Simulation summary

Pr₃Ru₄Ge₁₃ (Pm3̄n) by r²SCAN (remark: 4f moments left out) => magnetic moment 0.00 μB/atom
LiBa₃AlSb₂Se₂ (P2/m) by r²SCAN => E_f -1.52 eV per atom
BiAlWO6 (P3) by r²SCAN => magnetic moment 0.00 μB/atom
Ti₂VC₃ (Immm) by r²SCAN => D_calc 5.22 g/cm3, formation energy with respect to competing phases 22 meV atom⁻¹, cohesive energy per atom 6.98 eV per atom, N(E_F) 0.34 per eV per atom
AlO(OH) (I4/m) by r²SCAN => cell volume per atom 8.8 Å³/atom; vs expt.: AlO(OH) (Pnma): volume 7.38 Å³/atom (diffraction)
CdSnAs2 (P-4m2) by r2SCAN+rVV10 => D_calc 5.66 g/cm3, formation energy with respect to competing phases 24 meV atom⁻¹, cohesive energy per atom 2.89 eV per atom, N(E_F) 0.01 per eV per atom; vs expt.: CdSnAs2 (I-42d): density 5.66 g/cm³ (298 K, pycnometry)
TlLa₆Hf₁₀Se₆S₂₀ (C2/m) by r²SCAN => elastic shear modulus 19 GPa, elastic modulus 48 GPa
SrZr₂ON₂ (P3̄m1), (011̄3) slab by r²SCAN => electron work function 2.49 eV
FeNi₈Ga₃ (Immm) by r²SCAN => E_f -0.26 eV per atom
Ba₆ZnSnO₂ (Pmma) by GGA-PBEsol => D_calc 5.58 g/cm3, formation energy with respect to competing phases 33 meV atom⁻¹, N(E_F) 0.75 per eV per atom
CuCrO4 (Cmcm) by r2SCAN+U+rVV10 => K_0 76 GPa
Cs₂InO₂ (Ibam) by r2SCAN+rVV10 => magnetic moment 0.00 μB/atom
ordered NaSe₀.₅S₀.₅ (P6̄m2), (101̄1) slab by r2SCAN+rVV10 => surface formation energy 0.46 J/m^2
Pd15CuBeBi7 (P1) by r²SCAN => elastic shear modulus 20 GPa, elastic modulus 56 GPa
NaZrNbSi₂As₂ (I4mm), no spin by r²SCAN => D_calc 5.11 g/cm3, cohesive energy per atom 4.73 eV per atom, N(E_F) 0.269 per eV per atom
LaAc3O3(O2)3 (P-1) by HSE06 => cell volume per atom 15.8 Å³/atom